Calculated properties

| formula | symmetry | system | theory | remark | result | lab value |
|---|---|---|---|---|---|---|
| CsCl-type MgPd | - | - | revPBE | - | volume 17 Å³ per atom | volume = 15.19 Å³/atom (diffraction) |
| YMnBi2 | I4/mmm, tetragonal | (100) biaxial strain, ε∥ = +4.5%, ε⊥ = 0 | MACE-MPA-0 (machine-learned potential) | - | energy relative to the unstrained cell 35.58 meV/atom; mean in-plane stress, positive in tension 4.349 GPa | - |
| CoNbO2S2 | Pm, monoclinic | at p = 8 GPa | rSCAN | - | calculated smallest direct gap 0.877 eV | - |
| Sr3HfTi2O9 | P4/mmm, tetragonal | under biaxial strain of -1% in the (001) plane | PBE | - | energy relative to the unstrained cell 3.126 meV/atom; mean in-plane stress, positive in tension -3.799 GPa | - |
| TlTaO4 | Cmc21 | +1.6% biaxial strain in the (001) plane | MACE-MPA-0 (machine-learned potential) | - | volume 15 Å³ per atom | - |
| Mo2WN3 | P-6m2 | - | PET-OMat-S (machine-learned potential) | - | elastic constant C44 90.69 GPa; Poisson's ratio (Hill average) 0.334; longitudinal speed of sound in a polycrystal 6.815 km/s; transverse speed of sound in a polycrystal 3.406 km/s; elastic Debye temperature 523.8 K | - |
| SnCdSe2 | - | ultrathin sheet, uniaxially strained by +1.5% along a shortest lattice vector | HSE06@PBE | doubtful | ionization potential 5.9 eV | - |
| InAlSe2 | Cm, monoclinic | +2% [100] uniaxial strain | PBE+D3(BJ) | - | hole mass (harmonic mean over directions) 0.307 m_e; energy relative to the unstrained cell 1.815 meV/atom; uniaxial stress, positive in tension 1.273 GPa | - |
| InTe | Fm-3m | +1% biaxial strain in the (001) plane | r²SCAN | - | lowest optical phonon at the zone centre (negative if imaginary) 69.17 cm⁻¹ | - |
| K2AgGaCl6 | Fm-3m, cubic | under biaxial strain of -1.5% in the (111) plane | WC | - | calculated band gap 0.6 eV | - |
| VNbO4 | Cmmm, orthorhombic | - | r²SCAN | doubtful: it includes the strain energy of another functional's geometry | energy relative to the P21/c structure 34.30 meV/atom | - |
| CdHg5Se6 | C2, monoclinic | - | HSE06@PBE | - | calculated band gap 1.4 eV | - |
| Ba2ZrTiO6 | Pmm2, orthorhombic | under biaxial strain of +3% in the (001) plane | LDA | - | volume 14 Å³ per atom | - |
| WReS4 | Cm | +1.5% biaxial strain in the (100) plane | PBEsol | - | density of states within about 0.2 eV of the Fermi level 0.497 states/eV per atom | - |
| Mo5B2Si | I4/mcm, tetragonal | at p = 20 GPa | PBEsol | - | density of states within about 0.4 eV of the Fermi level 0.574 states/eV per atom | - |
| Pb2HfSnO6 | P4mm, tetragonal | under biaxial strain of -0.5% in the (001) plane | PBEsol | - | volume 14 Å³ per atom | - |
| Pb2SeTe | P3m1 | - | r²SCAN | - | energy of formation -0.4 eV per atom | - |
| AlBN2 | - | ultrathin sheet | PBE | - | ionization potential 5.2 eV | - |
| Si3C2 | R3m, rhombohedral | - | rev-vdW-DF2 | - | density of states within about 0.2 eV of the Fermi level 0.156 states/eV per atom | - |
| K2CaH2Br2 | P4/mmm, tetragonal | - | SevenNet-0+D3(BJ) (machine-learned potential) | without LO-TO splitting | top optical phonon 1227 cm⁻¹ | - |
| SbTe4 | P4/mcc, tetragonal | - | PBEsol | doubtful | density of states within about 0.2 eV of the Fermi level 0.371 states/eV per atom | - |
| KScTi2O6 | I-42m, tetragonal | - | PW91 | - | mean electron mass 1.29 electron masses | - |
| 1T-PdTe2 | - | at p = 1.5 GPa | SCAN | - | volume 23 Å³ per atom | PdTe2 (P-3m1) at ambient pressure: volume = 23.90 Å³/atom (113 K, diffraction) |
| NaAuBr2 | R-3m, rhombohedral | - | PBEsol | - | volume 24 Å³ per atom | - |
| SrCaCu2O4 | P4/mmm | - | PBEsol | - | density of states within about 0.2 eV of the Fermi level 0.179 states/eV per atom | - |
| Ba3SrTa2O9 | P-3m1, trigonal | (11-20) biaxial strain, ε∥ = +2%, ε⊥ = 0 | HSE06@PBE | - | calculated band gap 5.2 eV | - |
| rock-salt SnS | Fm-3m, cubic | - | rev-vdW-DF2 | - | energy of formation -0.6 eV per atom | SnS (Pnma): formation enthalpy = -100 kJ/mol (298 K) |
| CLYC (Cs2LiYCl6) | - | - | HSE06@PBE | - | calculated smallest direct gap 6.560 eV | band gap = 7.5 eV (estimate from optical spectroscopy) |
| BaPbSn2O6 | Amm2 | -3% biaxial strain in the (100) plane | r²SCAN | - | longest distance from Pb to its first shell of neighbours 2.465 Å; strain normal to the (100) plane 2.043 % | - |
| ScInN2 | R-3m | - | PBEsol | - | bulk modulus 196 GPa | - |
| VMoS2Se2 | P3m1 | +1.5% biaxial strain in the (0001) plane | PBE+D3(BJ) | - | net moment 0.1 μB per atom | - |
| TlGeBrI2 | Cm, monoclinic | at the lattice parameters of CsGeBrI2 | PBEsol | - | calculated smallest direct gap 0.690 eV | - |